Computed values

MACE-MPA-0 (machine-learned potential) gives W2RuAl5 (P4/mmm) an atomic volume of 15 Å^3/atom. MACE-MPA-0 (machine-learned potential) predicts that Au1 Cs1 Se1 (Cmcm) has an atomic volume of 39 Å^3/atom. Experimentally, it has a volume of 35.34 Å³/atom (diffraction).